1. BaSrZr₂O₆ in P4/mmm, +2.25% shear strain between [100] and [001]: PET-OMAD-S (machine-learned potential) strain energy per atom 1.653 meV per atom, σ_shear 1.630 GPa
2. TlTcO₄ in I4₁/a: DFT-LDA mh* (harmonic average over directions) 0.860 m_0, Voigt–Reuss–Hill shear modulus 11.93 GPa, Young's modulus (Voigt–Reuss–Hill average) 32.56 GPa, C11 54.31 GPa, C12 41.32 GPa
3. Fe₃C in Pnma, -1.5% biaxial strain in the (100) plane: DFT-LDA electronic density of states near the Fermi level (within about 0.4 eV) 0.860 states/eV per atom, spin polarization near EF -14.20 %, largest single-site spin moment (m_max) 1.964 μ_B
4. TiHfSe₄ in P3̄m1: GGA-PBEsol electronic density of states near the Fermi level (within about 0.2 eV) 0.198 states/eV per atom
5. wurtzite GaSb in P6₃mc, -1% biaxial strain in the (10-10) plane: GGA-PBEsol unit-cell parameter c 7.026 Å, D_calc 5.651 g/cc, average distance from each atom to its closest neighbor 2.630 Å, shortest bond length from Sb to its first coordination sphere 2.630 Å, distance from antimony to the furthest atom in its first coordination sphere 2.638 Å, strain perpendicular to the (101̄0) plane 0.676 %; vs experiment: unstrained GaSb (zincblende, F-43m): density = 5610 kg/m³ (298 K)
6. Ga₂TeSe in R3m, -3.6% biaxial strain in the (0001) plane: GW (G0W0@PBEsol) calculated direct gap Eg,dir 1.868 eV; vs experiment: GaTe0.5Se0.5 (alloy, monoclinic, C2/m): band gap = 1.8 eV (nanostructure, photoluminescence)
7. NaLaTi₂O₆ in Amm2: DFT-LDA (remark: doubtful: it includes the strain energy of another functional's geometry) formation energy per atom -3.4 eV/atom
8. MgZnSi₂O₆ in Cm: GGA-PBEsol shortest bond length from Si to its first coordination sphere 1.602 Å, distance from silicon to the furthest atom in its first coordination sphere 1.702 Å